Simulation summary

Calculations on AgCuVO4 [No. 62] with r2SCAN+U yield a mean atomic volume of 12.0 Å3/atom.
With r²SCAN, we obtain for CoRh2Ga4 [No. 166] a mean atomic volume of 14.4 Å3/atom.
Calculations on C18H8N4Se2Te2 [No. 2] with r2SCAN+rVV10 yield a mean atomic volume of 13.0 Å3/atom. In experiments on C18H8N4Se2Te2 (P-1), the volume is 13.64 Å³/atom (296 K, diffraction).
With r²SCAN, we obtain for CaPdGa [No. 189] a mean atomic volume of 19.9 Å3/atom.
Calculations on BaAu2SiTe4 [I-42m] with r2SCAN+rVV10 yield a mean atomic volume of 30.9 Å3/atom.
With r2SCAN+U, we obtain for ZnCo3F8 [No. 21] a mean atomic volume of 13.1 Å3/atom.
Calculations on LaTiCo [P4/nmm] with r²SCAN yield a mean atomic volume of 19.7 Å3/atom.
Calculations on MnRu [No. 221] with r²SCAN yield a mean atomic volume of 13.4 Å3/atom.
With r²SCAN, we obtain for MgIr2Ge2 [No. 129] a mean atomic volume of 17.0 Å3/atom.
Calculations on CaNbF7 [P21/m] with r²SCAN yield a mean atomic volume of 12.1 Å3/atom.
Calculations on YCr2C2 [No. 70] with r²SCAN yield a mean atomic volume of 12.2 Å3/atom.
Calculations on VWPt2 [Cmmm] with r²SCAN yield a mean atomic volume of 14.8 Å3/atom.